Calculated properties

ZrAc₂Se₅ (space group No. 62) was studied in r²SCAN, where its V/N equals 26.8 A^3/atom.

CsZn2As2 (space group I4/mmm) was studied in r²SCAN+rVV10, where its V/N equals 25.0 A^3/atom.

Within r²SCAN, Cs2Cu7Te2Se4 (space group P4mm) is found to have a V/N of 22.5 A^3/atom.

Within r²SCAN+rVV10, α-caustic soda is found to have a V/N of 10.1 A^3/atom. In experiments on NaOH (P21/m), the volume is 10.98 Å³/atom (diffraction).

Within r²SCAN, Ti₃B₆H (space group No. 146) is found to have a V/N of 7.9 A^3/atom.

Within r²SCAN+rVV10, SnTiPt₂ (space group No. 225) is found to have a V/N of 16.7 A^3/atom.

SnPbPt₂ (space group No. 187) was studied in GGA-PBEsol, where its V/N equals 20.9 A^3/atom.

ScBa₃Po₂Se₃ (space group No. 193) was studied in r²SCAN+rVV10, where its V/N equals 32.7 A^3/atom.

Within r²SCAN+rVV10, Ta₂SiB₂ (space group No. 59) is found to have a V/N of 11.4 A^3/atom.

Within rev-vdW-DF2, HgCa₂Br₆ (space group No. 148) is found to have a V/N of 31.4 A^3/atom.

Mg₇Sr₆H₂₆ (space group No. 12) was studied in r²SCAN, where its V/N equals 11.8 A^3/atom.

Within HSE, zinc-blende BeSe (space group F-43m) is found to have a V/N of 17.1 A^3/atom.

Within r²SCAN+D4, YSiTe (space group No. 129) is found to have a V/N of 24.5 A^3/atom.

Within r²SCAN+rVV10, Ag₆TlTe₄ (space group No. 139) is found to have a V/N of 25.7 A^3/atom.

Sn₂ZrS₆ (space group No. 162) was studied in r²SCAN+rVV10, where its V/N equals 23.4 A^3/atom.

Within GGA-PBEsol, RuLi₂Ge (space group No. 216) is found to have a V/N of 12.7 A^3/atom.

Zn₂EuSb₂ (space group No. 164) was studied in r²SCAN+rVV10, where its V/N equals 25.9 A^3/atom.

r-boron monosulfide (space group No. 166) was studied in r²SCAN+rVV10, where its V/N equals 13.7 A^3/atom.

Within r²SCAN, Si₂CN₄ (space group No. 41) is found to have a V/N of 13.2 A^3/atom.

Li₃KO₂ (space group No. 12) was studied in r²SCAN, where its V/N equals 11.3 A^3/atom.

Within GGA-PBE, LaRuSi (space group P4/nmm) is found to have a V/N of 21.6 A^3/atom. Measurements on it find a volume of 20.92 Å³/atom (diffraction).

LiSi5BO12 (space group Cc) was studied in r²SCAN, where its V/N equals 19.3 A^3/atom.

perovskite-type Rh₃LaB was studied in r²SCAN, where its V/N equals 15.4 A^3/atom. Measurements on it find a volume of 15.27 Å³/atom (diffraction).

Sn₃Nb₂Ti₃ (space group No. 193) was studied in LDA, where its V/N equals 18.8 A^3/atom.

antifluorite dilithium polonide was studied in r²SCAN, where its V/N equals 25.2 A^3/atom.

Al₆MgSi₃C₆O₄ (space group No. 5) was studied in r²SCAN, where its V/N equals 11.0 A^3/atom.

Within r²SCAN, Sn₂InPtAc (space group No. 99) is found to have a V/N of 26.3 A^3/atom.

In2BP3O12 (space group P63/m) was studied in r²SCAN, where its V/N equals 12.6 A^3/atom. Experimentally, it has a volume of 12.42 Å³/atom (293 K, diffraction).

Be4TeO7 (space group F-43m) was studied in r²SCAN, where its V/N equals 9.1 A^3/atom. When it is measured, the volume is 9.06 Å³/atom (diffraction).

Ba2RhIr3 (space group Pmna) was studied in r²SCAN, where its V/N equals 20.4 A^3/atom.

Within r²SCAN+rVV10, Li2TiO3 (space group C2/m) is found to have a V/N of 8.7 A^3/atom. Experiment gives Li2TiO3 (C2/c) a volume of 8.86 Å³/atom (diffraction).

GaScO₃ (space group No. 194) was studied in r²SCAN, where its V/N equals 11.0 A^3/atom.